## MgPb2Ge2S5 [R3m]
HSE06 results
average volume per atom: 22.0 Å3/atom

## CaZrPbO5 [P-1], +1.2% uniaxial strain along [100]
r2SCAN results
strain energy: 0.907 meV atom⁻¹
uniaxial stress (tension positive): 1.699 GPa

## Y2PtNi [P4/mmm]
rev-vdW-DF2 results
formation energy from the elements: -0.82 eV/atom

## cubic TiS2 [Fd-3m]
SevenNet-0 (machine-learned potential) results
average volume per atom: 19.7 Å3/atom
measured: TiS2 (C2/m): volume 39.12 Å³/atom (diffraction)